Computed values

C18H12Br4 [P-1], +1.2% biaxial strain in the (001) plane | M06-HF | calculated band gap: 6.77 eV
A15 Nb₃Al, external pressure of 4.5 GPa | HISS | calculated band gap: 0.00 eV; vs expt.: Nb3Al (Pm-3n) at ambient pressure: band gap 0 eV (a metal, no gap)
W₅Ag₃ [#12] | WC | calculated band gap: 0.00 eV
TaV₂MoO₆ [#146], (0001) biaxial strain, ε = -1.6% | DFT-PBEsol | calculated band gap: 0.00 eV
Pd₅AuAgIn₅ [#8] | OFR2 | calculated band gap: 0.00 eV
In₃P₂As [#119] | B1WC | calculated band gap: 0.97 eV
ZnCN₂ [#166], uniaxial strain ∥ [1-100]: +2%, transverse dimensions constant | DFT-HSE06 | calculated band gap: 3.33 eV; vs expt.: unstrained ZnCN2 (I-42d): band gap 4.32 eV (indirect gap)
Sr₂GeO₂S₂ [#12] | DFT-HSE06 | calculated band gap: 3.36 eV